Task: estimate the DFT-PBE result for hexagonal Sc2TaAsN4 (P-6m2).
Answer: volume per atom 11 Å³ per atom

Q: What does LAK give for TiNbGe2 (Cmmm) (-1.5% biaxial strain in the (001) plane)?
A: The volume per atom is 17 Å³ per atom.

Q: What does DFT-PBE give for tetragonal barium iron arsenide (I4/mmm) (-0.8% uniaxial strain along [001])?
A: The volume per atom is 20 Å³ per atom.
In experiments on unstrained BaFe2As2 (I4/mmm), the volume is 20.43 Å³/atom (293 K, diffraction).

Q: What does DFT-PBEsol give for SiGe (Imm2) (+1.6% uniaxial strain along [100])?
A: The volume per atom is 21 Å³ per atom.

Q: What does PET-MAD-S 1.6+D3(BJ) (machine-learned potential) give for AlB3N4 (Imm2) (at 1.5 GPa)?
A: The volume per atom is 9 Å³ per atom.

Task: estimate the MEAM (force field) result for MnFeNi6 (P4/mmm) (+1% biaxial strain in the (100) plane).
Answer: volume per atom 11 Å³ per atom

Q: What does DFT-PBEsol give for orthorhombic Ag2CuSn (Pmn21)?
A: The volume per atom is 17 Å³ per atom.

Q: What does DFT-r2SCAN give for NiAs-type baria (-0.5% biaxial strain in the (0001) plane)?
A: The volume per atom is 20 Å³ per atom.

Task: estimate the PBE+U result for orthorhombic BaYCr3O7 (Cmm2).
Answer: volume per atom 15 Å³ per atom

Q: What does DFT-PBEsol give for MnP-type rhodium monogermanide (+1.6% uniaxial strain along [100])?
A: The volume per atom is 15 Å³ per atom.
In experiments on unstrained RhGe (Pnma), the volume is 15.01 Å³/atom (diffraction).

Task: estimate the rev-vdW-DF2 result for TiSnS3Se (P3m1).
Answer: volume per atom 22 Å³ per atom

Task: estimate the PET-OMAD-S (machine-learned potential) result for orthorhombic B3N2P (Imm2) (+0.8% uniaxial strain along [100]).
Answer: volume per atom 8 Å³ per atom

Q: What does DFT (LDA) give for rock-salt lanthanum monoselenide?
A: The volume per atom is 27 Å³ per atom.
Experiment gives it a volume of 27.82 Å³/atom (diffraction).

Q: What does DFT-PBE give for rhombohedral Hf2ZrFe6Ni3 (R-3m)?
A: The volume per atom is 13 Å³ per atom.

Q: What does DFT-r2SCAN give for hexagonal KHgSb (P63mc)?
A: The volume per atom is 40 Å³ per atom.

Q: What does optB88-vdW give for trigonal ReSSe (P-3m1)?
A: The volume per atom is 19 Å³ per atom.